Computed values

C7H8N4Se (P21)
functional: r2SCAN+D3(BJ)
cell volume per atom: 10.3 Å³ per atom

MgIrSn2 (Cmcm, orthorhombic), uniaxial strain ∥ [001]: -3%
functional: PET-OMat-S (machine-learned potential)
cell volume per atom: 20.7 Å³ per atom

Ba4Au4AsPBi2 (P-6m2, hexagonal)
functional: DFT (PBEsol)
cell volume per atom: 28.8 Å³ per atom

MoIrCuAl5 (P3m1)
functional: PET-OMat-S (machine-learned potential)
cell volume per atom: 15.4 Å³ per atom

fluorite-type tin dioxide
functional: hybrid DFT (HSE06)
cell volume per atom: 10.8 Å³ per atom
experiment: SnO2 (P42/mnm): volume 11.92 Å³/atom (diffraction)

Sr4Ag3Sn (Pmm2, orthorhombic), under biaxial strain of +1% in the (001) plane
functional: DFT (r2SCAN)
cell volume per atom: 33.1 Å³ per atom

NbNi3Te4 (P-43m, cubic)
functional: DFT (PBEsol)
cell volume per atom: 22.7 Å³ per atom

VW3Se5Te3 (P3m1, trigonal)
functional: r2SCAN+rVV10
cell volume per atom: 22.7 Å³ per atom

SnSi4C3Ge2 (Imm2), -1% biaxial strain in the (100) plane
functional: r2SCAN+rVV10
cell volume per atom: 15.7 Å³ per atom

Sc2Ag2Cu2CdIn (P-4m2, tetragonal)
functional: DFT (PBEsol)
cell volume per atom: 17.2 Å³ per atom

P4Te3 (R-3m, rhombohedral)
functional: MS-B86bl
cell volume per atom: 22.1 Å³ per atom

N-niobium pentoxide (C2/m, monoclinic), under biaxial strain of -1.2% in the (001) plane
functional: hybrid DFT (HSE06)
cell volume per atom: 13.7 Å³ per atom
experiment: unstrained Nb2O5 (C2/c): volume 11.91 Å³/atom (diffraction)

Mn4Fe2GeSi (P-4m2, tetragonal), under biaxial strain of -2.4% in the (001) plane
functional: MACE-MPA-0 (machine-learned potential)
cell volume per atom: 11.2 Å³ per atom

BaMgAu2Zn (F222, orthorhombic), F222 configuration
functional: DFT (PBEsol)
cell volume per atom: 23.1 Å³ per atom

In5AlP4Sb2 (Cm, monoclinic), uniaxial strain ∥ [010]: -0.5%
functional: DFT (PBEsol)
cell volume per atom: 27.3 Å³ per atom

MnPdNiGa (I-4m2, tetragonal)
functional: PET-OMat-S (machine-learned potential)
cell volume per atom: 13.5 Å³ per atom

ScAl2Ga2N5 (I-4m2), -1% biaxial strain in the (001) plane
functional: hybrid DFT (HSE06)
cell volume per atom: 11.4 Å³ per atom

ScHfSn (P4/nmm)
functional: PET-MAD-S 1.6 (machine-learned potential)
cell volume per atom: 23.5 Å³ per atom

AlSiTaO6 (P42nm)
functional: DFT (PBEsol)
cell volume per atom: 9.5 Å³ per atom

Na2Ba2UO2S4 (P-1, triclinic)
functional: PET-MAD-S 1.6 (machine-learned potential)
cell volume per atom: 23.4 Å³ per atom
experiment: volume 22.92 Å³/atom (100 K, diffraction)

BaCa3O4 (Cmmm, orthorhombic), P = 6 GPa
functional: DFT (r2SCAN)
cell volume per atom: 14.9 Å³ per atom

Ga6PAs5 (C2, monoclinic), uniaxial strain ∥ [100]: +3%
functional: GFN1-xTB (tight binding)
cell volume per atom: 24.0 Å³ per atom

Ga3Al2N4As (Cm, monoclinic)
functional: DFT (PBEsol)
cell volume per atom: 12.7 Å³ per atom

Ag2Cu2O3 (I41/amd, tetragonal)
functional: DFT (r2SCAN)
cell volume per atom: 13.3 Å³ per atom
experiment: volume 13.22 Å³/atom (diffraction)